First-principles data

PBEsol run on ZnSiN2 (space group R3m), neutral O interstitial, 28-atom cell, from the pure elements finished: E_f = -0.06 eV
MACE-MPA-0+D3(BJ) (machine-learned potential) run on K₆Si₂O₇ (space group P2₁/c), neutral oxygen-site vacancy (site 2 of 4), 30-site supercell, all Δμ = 0 relative to the elemental phases finished: E_f = 6.16 eV
PET-OMat-S (machine-learned potential) run on Mg₃CdMn₂O₆ (space group Cm) finished: average volume per atom = 13.6 Å³ per atom
PBEsol run on Na₂CdSi (space group F4̄3m) (remark: doubtful: it includes the strain energy of another functional's geometry) finished: formation energy = 0.06 eV per atom
HSEsol run on WMoS₂Se₂ (space group P3m1), antimony at the selenium position (next to 3 W), on 1 of 8 sublattice sites finished: calculated largest Eg near the Fermi energy = 0.741 eV, calculated gap between the highest occupied and lowest unoccupied levels = 0.000 eV; vs experimental value: WMoS2Se2 (alloy, P63/mmc): optical gap = 1.74 eV (nanostructure, UV-Vis absorbance)
LDA run on Ca2Ge (space group Pnma), (010) surface, 7.2 Å film finished: conduction band minimum below the vacuum level = 2.69 eV
PBE run on MgZnO2 (space group Pm), N substituting for O (site 6 of 8), 12.5% N finished: net magnetic moment of the simulation cell (spin only) = 1 Bohr magnetons
PBE run on Cs₃SbAsI₉ (space group P3m1), neutral cesium-site vacancy (site 1 of 3), simulation box of 28 atoms finished: average outward displacement of the defect's nearest neighbors = 0.008 Å, maximum atomic displacement in the host lattice = 0.200 Å
HSE06@PBE run on Si (silicon), (001) slab, 14.9 Å thick hydrogen-passivated film finished: IP = 5.24 eV
PBE run on permingeatite (Cu₃SbSe₄), (100) slab, 14.3 Å thin film finished: work function φ = 5.00 eV
PBEsol run on W₂Mo (space group I4/mmm) finished: near-Fermi-level density of states (DOS, window half-width ≈ 0.2 eV) = 0.518 states/eV per atom
PBE run on YScAlN₃ (space group P3m1) finished: calculated energy band gap = 0.39 eV
PET-MAD-S 1.6 (machine-learned potential) run on Mg2Zn2H5F3 (space group Cm) finished: bulk elastic modulus = 73 GPa
PBEsol run on TiGeSi (space group Fdd2), (010) slab, 4.3 Å thin film finished: near-Fermi-level density of states (DOS, window half-width ≈ 0.2 eV) = 0.754 states/eV per atom
PET-OMat-S (machine-learned potential) run on Fe₄Te₃S₅ (space group R3) finished: aggregate shear-wave velocity VS = 3.618 km/s, θD from elastic constants = 474.6 K
MACE-MPA-0 (machine-learned potential) run on Si₃C₂Ge (space group I4̄m2) (remark: doubtful: it relaxed to a cell whose proportions differ from the given one's by over 8%) finished: average volume per atom = 13.3 Å³ per atom
PBEsol run on B₂NP (space group R3m), silicon at the phosphorus position, on 1 of 7 sublattice sites finished: calculated gap between the highest occupied and lowest unoccupied levels = 0.000 eV
r²SCAN run on Ti₃MoSi₄ (space group Pmmm), neutral titanium-site vacancy (site 3 of 3), biaxially strained by -1.5% in the (010) plane (ordered-cell indices), supercell of 32 atoms finished: near-Fermi-level density of states (DOS, window half-width ≈ 0.4 eV) = 0.534 states/eV per atom
PBE+D3(BJ) run on InGaS₂ (space group P6̄m2), neutral antisite gallium on the indium sublattice, simulation box of 32 atoms finished: average outward displacement of the defect's nearest neighbors = -0.134 Å, maximum atomic displacement in the host lattice = 0.189 Å
r2SCAN+D3(BJ) run on YSbI₆ (space group R3), two-dimensional crystal, 1 monolayer finished: nearest-neighbor distance averaged over all atoms = 3.030 Å, thickness t measured between outermost atomic centres = 3.508 Å, length of lattice vector a = 7.539 Å
PBE run on CsCl-type CoFe, (110) slab, 10.0 Å thin film finished: near-Fermi-level density of states (DOS, window half-width ≈ 0.2 eV) = 0.637 states/eV per atom, near-EF spin polarization = -50.59 %, largest atomic spin magnetic moment = 2.886 Bohr magnetons
PBEsol run on Nb₂AlC MAX phase finished: formation energy = -0.59 eV per atom
HSE06 run on Mg₂SnSiN₄ (space group I4̄), (100) slab, 11.8 Å thin film finished: calculated energy band gap = 0.65 eV
PBE0@PBE run on α-lead fluoride (space group Pnma), (010) slab, 5.8 Å thin film finished: calculated energy band gap = 6.47 eV; vs experimental value: bulk PbF2 (Fm-3m): band gap = 5.84 eV (298 K, reflectance)